{"formula": "Fe4Ti2O9", "sg": "Cc", "case": "(110) surface", "xc": "r2SCAN", "surface energy [J/m²]": 1.16}
{"formula": "Ba5GaI4", "sg": "I4/m", "xc": "r2SCAN+rVV10", "enthalpy of formation [eV atom⁻¹]": -1.41}
{"formula": "tetragonal Ru4Al3B2 (ruthenium aluminum boride)", "sg": "P4/mmm, #123", "case": "(110) face", "xc": "r2SCAN", "surface energy [J/m²]": 2.31}
{"formula": "L12 Ni3Si", "xc": "derived from VASP (r2SCAN), and from the RPA on the lowest face (on RPBE's orbitals, with r2SCAN's relaxation)", "Gb/γs with b the interatomic spacing and γs from the RPA": 11.1}
{"formula": "CaPt2Al3", "sg": "C2/m", "case": "(11-3) surface", "xc": "the study of adsorption in HSE06+D4 (starting from r2SCAN's structures)", "OH adsorption energy (HSE06+D4) [eV]": -1.95, "Cl* adsorption energy ΔE_ads (hybrid DFT, HSE06+D4) [eV]": -2.11, "difference in adsorption energies (Cl minus OH) at the HSE06-D4 level [eV]": -0.16}
{"formula": "hexagonal intermetallic CaPt3Ag2", "sg": "P6/mmm, #191", "xc": "r2SCAN", "computed band gap [eV]": 0.00}
{"formula": "orthorhombic Gd3GaO (gadolinium gallium oxide)", "sg": "Pnma, #62", "xc": "r2SCAN", "shear modulus of elasticity [GPa]": 35, "tensile modulus [GPa]": 91}
{"formula": "monoclinic Sr3W2O9 (strontium tungsten oxide)", "sg": "C2/c, #15", "case": "Ni_i", "xc": "r2SCAN", "binding energy of a single interstitial Ni atom [eV]": -2.91, "V(host + one Ni atom) − V(host) [Å³]": 14.9, "Ni-induced change in net cell magnetic moment (one atom added) [μB]": 0.00}
{"formula": "tetragonal ordered Mg0.25Hg0.25Zn0.5S", "sg": "I-42m, #121", "xc": "DD-RSH-CAM with spin-orbit coupling", "computed band gap [eV]": 3.28}
{"formula": "monoclinic Ce2Mo2C3 (cerium molybdenum carbide)", "sg": "C2/m, #12", "xc": "r2SCAN", "volumetric mass density [g/cm³]": 7.94, "formation energy ΔEcp relative to the most competing phases [meV/atom]": -41, "cohesive energy of the solid [eV atom⁻¹]": 6.37, "electronic DOS g(EF) [per eV per atom]": 0.66}
{"formula": "orthorhombic La8Ir24Al15Ge (lanthanum iridium aluminum germanide)", "sg": "Cmm2, #35", "xc": "r2SCAN", "enthalpy of formation [eV atom⁻¹]": -0.92}
{"formula": "trigonal Be35MoO36 (beryllium molybdenum oxide)", "sg": "P3m1, #156", "xc": "r2SCAN", "enthalpy of formation [eV atom⁻¹]": -2.84}
{"formula": "tetragonal intermetallic Pd5Ag2Sn(116) slab", "sg": "I4/mmm, #139", "xc": "r2SCAN", "surface energy [J/m²]": 1.39}
{"formula": "Ca2PtN2", "sg": "I4/mmm", "xc": "r2SCAN", "bulk modulus K [GPa]": 94}
{"formula": "orthorhombic intermetallic Cs4TlBi3", "sg": "Pmm2, #25", "xc": "r2SCAN+rVV10", "elongation of the Wulff polyhedron": 1, "flatness of the equilibrium crystal shape": 1.786, "relative area of the most exposed facet family in the Wulff construction [%]": 43, "⟨γ⟩_Wulff [J/m²]": 0.23, "energy of formation for a particle 5 nanometres in size [eV atom⁻¹]": -0.359, "sphericity of the equilibrium crystal shape": 0.87}
{"formula": "Sc4SeS2", "sg": "Cmcm", "case": "(130) surface", "xc": "r2SCAN+rVV10", "vacuum work function [eV]": 2.95}
{"formula": "AgZnGaSe3", "sg": "I-42d", "case": "elements: metals", "xc": "HSE06", "lowest formation energy of an AB + BA antisite defect pair [eV]": 0.12}
{"formula": "orthorhombic intermetallic Mn3Co", "sg": "Immm, #71", "xc": "r2SCAN", "shear modulus of elasticity [GPa]": 68, "tensile modulus [GPa]": 170}
{"formula": "tetragonal La2Sc2O (lanthanum scandium oxide)", "sg": "P4/mmm, #123", "case": "(100) face", "xc": "r2SCAN+rVV10", "surface energy [J/m²]": 0.86}
{"formula": "hexagonal intermetallic BaIr2In9", "sg": "P6/mmm, #191", "xc": "r2SCAN+rVV10", "bulk modulus K [GPa]": 73}
{"formula": "Fe7Ge3", "sg": "C2/m", "xc": "r2SCAN", "shear modulus of elasticity [GPa]": 53, "tensile modulus [GPa]": 142}
{"formula": "monoclinic Y6GaSe4S(10-1) slab", "sg": "C2/m, #12", "xc": "r2SCAN+rVV10", "surface energy [J/m²]": 0.81}
{"formula": "monoclinic SrSiN2", "sg": "P2_1/c, #14", "xc": "HSE06", "computed smallest direct gap [eV]": 4.33, "computed band-gap energy (incl. SOC) [eV]": 4.19, "volumetric mass density [g/cm³]": 4.34, "formation energy ΔEcp relative to the most competing phases [meV/atom]": -86, "measured": "band gap = 4.2 eV (powder, diffuse reflectance)"}
{"formula": "cubic MnZrF6", "xc": "r2SCAN+U", "enthalpy of formation [eV atom⁻¹]": -3.64}